Calculated properties

When trigonal NbSi3C2Ge2 (P3m1) (at a pressure of 4 GPa) is calculated with DFT-PBE, the unit-cell edge length a is 3.077 Å, the c is 13.79 Å, the calculated density is 5.086 g/cm³, the avg. NN distance rNN is 2.113 Å and the mean Nb-site bond distance (CN = 10) is 2.910 Å.

We ran PET-MAD-S 1.6 (machine-learned potential) on hexagonal TaNbN2 (P-6) and found that its Voigt–Reuss–Hill shear modulus is 167.1 GPa, its VRH-averaged elastic modulus E is 414.2 GPa, its C11 is 466.9 GPa, its C12 is 205.8 GPa, its C13 is 115.0 GPa and its C33 is 583.7 GPa.

We ran DFT (LDA) on tetragonal GeSi4C5 (I-4) (-1% uniaxial strain parallel to [110]) and found that its calculated Eg (direct) is 1.959 eV.

When cubic ReZn (Pm-3m) (keeping the MnZn lattice) is calculated with DFT-PBEsol (remark: doubtful), the Voigt–Reuss–Hill shear modulus is 99.00 GPa, the VRH-averaged elastic modulus E is 270.6 GPa and the VRH Poisson's ratio is 0.367.

We ran DFT-PBE on tetragonal SrPbTi2O6 (P4/mmm) (-3% uniaxial strain parallel to [001]) and found that its unit-cell edge length a is 3.985 Å, its c is 7.673 Å, its calculated density is 6.630 g/cm³, its avg. NN distance rNN is 2.116 Å, its minimum first-shell distance around Pb is 2.792 Å and its longest Pb bond length in the first coordination shell is 2.818 Å.

We ran hybrid DFT (HSE06) on a 2D form of CoNiBr4 (strained +2.25% along both in-plane axes) and found that its CBM depth below vacuum is 4.67 eV.

We ran PET-OMAD-S (machine-learned potential) on γ-TiCu (P4/nmm) (at a pressure of 2 GPa) and found that its min. optical phonon freq. at Γ (imag. as negative) is 180.8 cm⁻¹.

Measurements on CdZnSe2 (alloy, F-43m) find a band gap of 2.1 eV (experimental value quoted from Adachi's 2009 compilation). We ran DFT-PBE on trigonal CdZnSe2 (P3m1) and found that its calculated E_gap is 0.62 eV.

We ran DFT (r2SCAN) on monoclinic FeCoB2 (P2_1/m) (+2.4% (010) biaxial strain) (remark: doubtful: the average over energy may be far from the value at the Fermi level itself, and can even change the other way) and found that its density of states within about 0.2 eV of the Fermi energy is 0.363 states/eV per atom.

We ran DFT-PBEsol on rhombohedral NaLiNb2O6 (R3) and found that its hole effective mass mh* harmonically averaged over directions is 2.877 m0.

When alpha-Ti (P6_3/mmc) (+1.5% uniaxial strain parallel to [1-100]) is calculated with DFT (r2SCAN) (remark: without LO-TO splitting), the ω_max(Γ) is 170 cm⁻¹.

We ran DFT (LDA) on zinc blende ZnS (F-43m) (+1% biaxial strain in the (001) plane) and found that its total energy per atom referenced to zero strain is 1.015 meV atom⁻¹ and its ⟨σ∥⟩ (tension positive) is 0.973 GPa.

When trigonal Ge3Si2C (P3m1) ((0001) plane strained biaxially by -1.5%, remaining dimensions unchanged) is calculated with DFT-PBE, the density of states within about 0.2 eV of the Fermi energy is 0.094 states/eV per atom.

When orthorhombic Ga2OTeI2 (Pmm2) (keeping the Cr2OTeI2 lattice) is calculated with LDA+U, the calculated E_gap is 0.00 eV.

We ran DFT-PBE on trigonal MgCd2ZnO4 (P3m1) ((10-10) plane strained biaxially by +2.4%, remaining dimensions unchanged) and found that its total energy per atom referenced to zero strain is 11.74 meV atom⁻¹ and its ⟨σ∥⟩ (tension positive) is 5.065 GPa.

When orthorhombic CrFePt2Ni4 (Pmmm) is calculated with DFT (LDA), the calculated density is 13.12 g/cm³, the avg. NN distance rNN is 2.530 Å, the unit-cell edge length a is 3.574 Å, the lattice constant b is 3.602 Å, the c is 7.205 Å and the mean Cr-site bond distance (CN = 12) is 2.535 Å.